Calculated properties

* Mn2FeGaN [P4/mmm]: DFT-PBEsol (remark: doubtful: it relaxed to a cell whose proportions differ from the given one's by over 8%) mean atomic volume 10.3 Å³/atom
* Na2PbI4 [Imma, no. 74]: PET-OMat-S (machine-learned potential) mean atomic volume 39.8 Å³/atom
* AuCu2Mg [I-4m2, no. 119]: DFT-r2SCAN mean atomic volume 14.4 Å³/atom
* Y2Sc2O [P4/mmm, no. 123]: rev-vdW-DF2 mean atomic volume 21.2 Å³/atom
* Sr2ErPt4Ga3 [P-4m2, no. 115]: DFT-PBEsol mean atomic volume 20.6 Å³/atom
* Ti2CoAl3 [Cmmm, no. 65]: DFT (LDA) (remark: doubtful) mean atomic volume 14.0 Å³/atom
* ordered TaPtGe0.5Si0.5 [Pmc2_1, no. 26]: DFT-HSE06 mean atomic volume 15.4 Å³/atom
* CoCu11 [C2/m, no. 12], (010) plane strained biaxially by +1.5%: MEAM (force field) mean atomic volume 12.0 Å³/atom
* Pb2ZrTaO6 [Fm-3m, no. 225]: AM05 mean atomic volume 13.8 Å³/atom
* CaHgZnSi2 [I-4m2]: DFT-r2SCAN mean atomic volume 19.8 Å³/atom
* Ba2BiBr [R-3m, no. 166], (0001) plane strained biaxially by -2%: DFT-r2SCAN mean atomic volume 42.9 Å³/atom
* Bi2OS2 [P4/nmm, no. 129], (001) plane strained biaxially by -1.5%: HSE06+D3 mean atomic volume 21.2 Å³/atom
* BaSrAu3Pb4As [Pmm2]: DFT (LDA) mean atomic volume 26.9 Å³/atom
* Ag6GeSO8 [I4_1/amd, no. 141]: SCAN+rVV10 mean atomic volume 13.6 Å³/atom [experiment: volume = 14.42 Å³/atom (diffraction)]
* C3Si [Pmma, no. 51]: r2SCAN-L mean atomic volume 8.0 Å³/atom
* NiAs-type vanadium(II) sulfide, 2.5 GPa: DFT-r2SCAN mean atomic volume 13.1 Å³/atom [experiment: VS (P63/mmc) at ambient pressure: volume = 14.21 Å³/atom (diffraction)]
* PuCo2Si2 [Fmmm, no. 69], under uniaxial strain of +2.25% in the [100] direction: DFT-PBEsol mean atomic volume 14.4 Å³/atom
* Ta2W2Co [I4/mmm, no. 139]: DFT-HSE06 (remark: not the ground state) mean atomic volume 15.9 Å³/atom
* V4Mo3Ru [P4/mmm, no. 123]: SevenNet-0 (machine-learned potential) mean atomic volume 14.2 Å³/atom
* Zr2Hf2PtSe10 [P3m1], +0.75% uniaxial strain along [11-20]: rev-vdW-DF2 mean atomic volume 24.4 Å³/atom
* ordered BeSiP1.5As0.5 [C2, no. 5]: PET-OMat-S+D3(BJ) (machine-learned potential) mean atomic volume 16.8 Å³/atom
* C3H6NSb [C2/c, no. 15], 4 GPa: rVV10 mean atomic volume 9.8 Å³/atom [experiment: C3H6NSb (C2/c) at ambient pressure: volume = 12.48 Å³/atom (173 K, diffraction)]
* PdCuAuIn [Pmmm, no. 47]: DFT-PBEsol mean atomic volume 15.7 Å³/atom
* AuCu3 [I4/mmm, no. 139], under uniaxial strain of +4.5% in the [001] direction: optB86b-vdW mean atomic volume 13.3 Å³/atom [experiment: unstrained AuCu3 (Pm-3m): volume = 13.08 Å³/atom (diffraction)]
* Ag2CuAu9 [C2/m, no. 12], (100) plane strained biaxially by -0.75%: DFT-PBEsol mean atomic volume 16.4 Å³/atom
* SrLuF5 [Immm]: DFT-r2SCAN mean atomic volume 19.2 Å³/atom
* ordered Mg0.5Cd0.5S0.75Te0.25 [R3m, no. 160]: DFT-PBEsol mean atomic volume 26.1 Å³/atom
* Cs2AuIrCl6 [Fm-3m, no. 225]: DFT-PBEsol mean atomic volume 25.3 Å³/atom
* BaIrPtO6 [P312, no. 149], (0001) plane strained biaxially by +0.5%: DFT-PBEsol (remark: doubtful) mean atomic volume 15.1 Å³/atom
* ordered Zr0.75Hf0.25Se0.5Te1.5 [P2/m, no. 10]: rev-vdW-DF2 mean atomic volume 28.8 Å³/atom
* AuAgCl6 [P312, no. 149], (0001) plane strained biaxially by +2.25%: DFT-PBEsol mean atomic volume 23.2 Å³/atom
* K2CdSiSe4 [I-42m, no. 121]: PBE0 mean atomic volume 32.3 Å³/atom